First-principles data

DFT-r2SCAN run on Hf2GeN (P63/mmc), (0001) biaxial strain, ε = -1.2% finished: volume per atom = 15.0 Å3/atom
DFT-r2SCAN run on CoB (Pnma) finished: lowest ω_opt(Γ) (< 0 if imaginary) = 201.6 cm^-1
r2SCAN+D3(BJ) run on ordered TiS0.5Se1.25Te0.25 (P3m1), cell parameters taken from Hf4S2Se5Te finished: mean distance to the closest neighbouring atom = 2.573 angstrom, average distance from the Ti site to its 6 nearest neighbors = 2.596 angstrom
HISS+SOC run on WVC2 (R-3m) finished: density of states within about 0.2 eV of the Fermi energy = 0.390 states/eV per atom, Fermi-surface average of vF = 7.678 10⁵ m/s
BEEF-vdW run on Y3LuCo4C4 (I-42m) finished: volume per atom = 15.0 Å3/atom
AM05 run on half-Heusler TiIrSb (F-43m) finished: volume per atom = 18.9 Å3/atom
vdW-DF3-opt1 run on InBi (P4/nmm) finished: density of states within about 0.2 eV of the Fermi energy = 0.264 states/eV per atom
DFT-PBEsol run on ordered RbLaS0.5Se1.5 (P3m1) finished: conduction-band effective mass = 0.66 m_e
DFT (LDA) run on HfPdAgAl (F-43m), at 10 gigapascals finished: lowest ω_opt(Γ) (< 0 if imaginary) = 119.5 cm^-1
DFT-r2SCAN run on CaPt2B2C (I4/mmm), cell parameters taken from SrPt2B2C finished: basal-plane ρe-ph at room temperature = 24.08 μΩ cm, ρph(300 K) along c = 22.63 μΩ cm, electron-phonon interaction constant lambda = 0.295, mean free path le of conduction electrons at room temperature = 14.86 nm
PET-OMAD-S (machine-learned potential) run on PtRh (Pmmn) finished: shear modulus (VRH average) = 124.1 GPa, E_Hill = 324.1 GPa, Poisson's ratio (Hill) = 0.306, isotropic aggregate VP = 5.048 km/s, speed of sound (shear waves, polycrystal) = 2.670 km/s, elastic-constant Debye temperature TD = 366.8 K
SevenNet-l3i5 (machine-learned potential) run on In2Al2Sb3As (P-4m2) (remark: without LO-TO splitting) finished: ω_max(Γ) = 287 cm^-1
DFT-r2SCAN run on CrB-type TaB, (001) biaxial strain, ε = +0.8% finished: lattice parameter a = 3.303 angstrom, b lattice parameter = 8.756 angstrom, unit cell dimension c = 3.141 angstrom, mass density = 14.02 g/cc, mean distance to the closest neighbouring atom = 2.141 angstrom, d_min(Ta–first shell) = 2.400 angstrom [experiment: TaB (Cmcm): a = 3.28, b = 8.67, c = 3.15 Å (polycrystal, X-ray diffraction, on the paper's own axes); unstrained TaB (orthorhombic, Cmcm): density = 14.2 g/cm³ (298 K)]
PET-MAD-S 1.6 (machine-learned potential) run on MgCd2Sn2Te5 (I-4m2) finished: ΔEf = -0.42 eV atom⁻¹
DFT (LDA) run on FeCoAl2 (Fm-3m) finished: volume per atom = 11.0 Å3/atom
DFT-r2SCAN run on LaPt2Zn2 (Fmmm) finished: volume per atom = 19.4 Å3/atom
DFT-r2SCAN run on CoSn (P63/mmc) finished: volume per atom = 16.7 Å3/atom
G0W0+BSE run on SrO2 (Cmcm), ε_[001] = +2.25%, uniaxial finished: lowest direct exciton binding energy = 2.500 eV, real part of the complex refractive index at 589 nm with excitonic effects = 1.653
optB86b-vdW run on ZrNbAl4 (F-43m), (001) biaxial strain, ε = +1% finished: volume per atom = 16.9 Å3/atom
M06-SX run on Li2CdSnBr6 (R3), (10-10) biaxial strain, ε = -1.5% finished: calculated minimum vertical band gap = 3.788 eV
DFT (LDA) run on Co2Al2Si (P-3m1), ε_[0001] = +1%, uniaxial finished: density of states within about 0.2 eV of the Fermi energy = 0.585 states/eV per atom, strain energy = 0.999 meV per atom, tension-positive uniaxial stress = 2.686 GPa
SevenNet-l3i5 (machine-learned potential) run on InAl5As3Sb3 (P3m1) finished: volume per atom = 28.0 Å3/atom
optB86b-vdW run on Ti2HfIn (Cmmm) finished: calculated band gap = 0.00 eV
DFT-r2SCAN run on delafossite YCuO2 (R-3m), +1.5% shear strain between [11-20] and [1-100] (remark: doubtful: differences from other cells or methods may come from unequal k-meshes, smearings or other settings) finished: directionally averaged lattice thermal conductivity κL at room temperature = 21.56 W m⁻¹ K⁻¹, in-plane (⊥ c) lattice thermal conductivity at room temperature = 19.64 W m⁻¹ K⁻¹, lattice thermal conductivity κL along c at room temperature = 25.41 W m⁻¹ K⁻¹, average κL at room temperature (isotopically pure) = 21.95 W m⁻¹ K⁻¹